Simulation summary

HSE06 gives AgInTe₂ (#38) a density of states N(E) averaged over approximately EF ± 0.4 eV of 0.096 states/eV per atom.

PBEsol gives Al₃Hf₂Ru (#194) (+3.6% uniaxial strain along [11-20], other dimensions held) a density of states N(E) averaged over approximately EF ± 0.4 eV of 0.776 states/eV per atom, an E(ε) − E(0) of 15.49 meV per atom and an applied uniaxial stress (σ > 0 for tension) of 8.043 GPa.

PBEsol predicts that Ga₉Mn₃Y (#12) (-1.5% uniaxial strain along [001]) has a density of states N(E) averaged over approximately EF ± 0.4 eV of 0.623 states/eV per atom, a spin polarization ratio near the Fermi energy of -12.37 %, a largest local magnetic moment (spin contribution) of 1.755 μB, an E(ε) − E(0) of 1.291 meV per atom and an applied uniaxial stress (σ > 0 for tension) of -1.914 GPa.

r²SCAN gives Fe₂InTi (#123) (spins parallel) a density of states N(E) averaged over approximately EF ± 0.4 eV of 0.689 states/eV per atom, a spin polarization ratio near the Fermi energy of -32.87 % and a largest local magnetic moment (spin contribution) of 2.619 μB.

HSE06 predicts that Cd2InSn (P21/m) (on the lattice of Ag2InSn) has a density of states N(E) averaged over approximately EF ± 0.4 eV of 0.353 states/eV per atom.

PBEsol predicts that HfO₄W (#125) (remark: doubtful: a missing or small moment may come from starting with too little spin, or none) has a density of states N(E) averaged over approximately EF ± 0.4 eV of 0.612 states/eV per atom.

PBEsol gives MnSn₆ (#63) a density of states N(E) averaged over approximately EF ± 0.4 eV of 0.623 states/eV per atom, a spin polarization ratio near the Fermi energy of -14.84 % and a largest local magnetic moment (spin contribution) of 3.210 μB.

HSE06 predicts that ZrCoGe (Pnma) (-1% uniaxial strain along [010]) has a density of states N(E) averaged over approximately EF ± 0.4 eV of 0.455 states/eV per atom, an E(ε) − E(0) of 1.095 meV per atom and an applied uniaxial stress (σ > 0 for tension) of -2.205 GPa.

MVS predicts that HfZrTi2Cu4Si8 (I4mm) has a density of states N(E) averaged over approximately EF ± 0.4 eV of 0.382 states/eV per atom.

r²SCAN gives AgMg₅ (#140) (on the lattice of AgCd5) a density of states N(E) averaged over approximately EF ± 0.4 eV of 0.366 states/eV per atom.

TM predicts that Ge₈Pd₃Pt₃ (#10) (P2/m order with 100% unlike pairs) has a density of states N(E) averaged over approximately EF ± 0.4 eV of 0.355 states/eV per atom.

PBEsol gives Hf3ZrRu4 (C2/m) a density of states N(E) averaged over approximately EF ± 0.4 eV of 0.305 states/eV per atom.

vdW-DF3-opt2 predicts that Al₆NiTi (#5) has a density of states N(E) averaged over approximately EF ± 0.4 eV of 0.413 states/eV per atom.

HSE06 predicts that La3Cu2O7 (I4/mmm) has a density of states N(E) averaged over approximately EF ± 0.4 eV of 0.163 states/eV per atom.

PBEsol gives Sb5BP6 (C2/m) (on the lattice of In5BP6) a density of states N(E) averaged over approximately EF ± 0.4 eV of 0.396 states/eV per atom.

In experiments on CoPt (P4/mmm), the ordered moment is 1.7 μB (for Co, on a powder). HSE06 predicts that L10 CoPt (remark: not the ground state) has a density of states N(E) averaged over approximately EF ± 0.4 eV of 0.338 states/eV per atom and a largest local magnetic moment (spin contribution) of 2.351 μB.

HSE06 gives MoRu₁₂ (#204) a density of states N(E) averaged over approximately EF ± 0.4 eV of 0.841 states/eV per atom.

r²SCAN gives BaFeO₅Sr₂ (#71) (spins alternating (001) planes) a density of states N(E) averaged over approximately EF ± 0.4 eV of 0.275 states/eV per atom, a largest local magnetic moment (spin contribution) of 2.560 μB and an energy difference E − E(FM start) of 2.73 meV per Fe atom.

PBEsol predicts that CaCoNiSi2 (P42/mmc) has a density of states N(E) averaged over approximately EF ± 0.4 eV of 0.644 states/eV per atom and an energy relative to the I4̄m2 ordering of -1.855 meV per atom.

AM05 predicts that La₅SnZn₂ (#140) has a density of states N(E) averaged over approximately EF ± 0.4 eV of 1.280 states/eV per atom.

r²SCAN gives MoSi₃V₄ (#140) a density of states N(E) averaged over approximately EF ± 0.4 eV of 0.671 states/eV per atom.

PBEsol predicts that Bi₃Pd₈SbSr₄ (#42) (+1.5% biaxial strain in the (010) plane) has a density of states N(E) averaged over approximately EF ± 0.4 eV of 0.476 states/eV per atom, an E(ε) − E(0) of 3.198 meV per atom and a mean biaxial stress (tension positive) of 1.414 GPa.

r²SCAN gives HfZr2VN4 (Cm) (-0.75% uniaxial strain along [100]) a density of states N(E) averaged over approximately EF ± 0.4 eV of 0.268 states/eV per atom, a largest local magnetic moment (spin contribution) of 1.848 μB, an E(ε) − E(0) of 0.808 meV per atom and an applied uniaxial stress (σ > 0 for tension) of -2.967 GPa.

PBEsol gives Ag₂InS₂Se (#9) a density of states N(E) averaged over approximately EF ± 0.4 eV of 0.460 states/eV per atom.

LDA predicts that BaO₈V₅ (#83) has a density of states N(E) averaged over approximately EF ± 0.4 eV of 0.348 states/eV per atom.

optPBE-vdW gives Al₃Cu₃NbNi₃Ti₂ (#44) (at 20 GPa) a density of states N(E) averaged over approximately EF ± 0.4 eV of 0.343 states/eV per atom.

MS-B86bl gives Ge₂Si₇Sn₃ (#8) (+2.4% uniaxial strain along [001]) a density of states N(E) averaged over approximately EF ± 0.4 eV of 0.105 states/eV per atom.

PBEsol predicts that B₂Mn₆Si (#71) (-1.6% biaxial strain in the (100) plane) has a density of states N(E) averaged over approximately EF ± 0.4 eV of 1.081 states/eV per atom, an E(ε) − E(0) of 8.471 meV per atom and a mean biaxial stress (tension positive) of -9.089 GPa.

r2SCAN+D3(BJ) gives Hf₄SSe₉V (#156) a density of states N(E) averaged over approximately EF ± 0.4 eV of 0.205 states/eV per atom, a spin polarization ratio near the Fermi energy of 66.38 % and a largest local magnetic moment (spin contribution) of 1.488 μB.

r²SCAN gives TaCr3S8 (R-3m) (spins parallel) a density of states N(E) averaged over approximately EF ± 0.4 eV of 0.404 states/eV per atom, a spin polarization ratio near the Fermi energy of 71.63 % and a largest local magnetic moment (spin contribution) of 2.587 μB.

PBEsol gives AlPt₁₂Si₃ (#123) a density of states N(E) averaged over approximately EF ± 0.4 eV of 0.387 states/eV per atom.

PBEsol predicts that Fe₁₄MnSi (#65) has a density of states N(E) averaged over approximately EF ± 0.4 eV of 1.017 states/eV per atom, a spin polarization ratio near the Fermi energy of 27.29 % and a largest local magnetic moment (spin contribution) of 2.247 μB.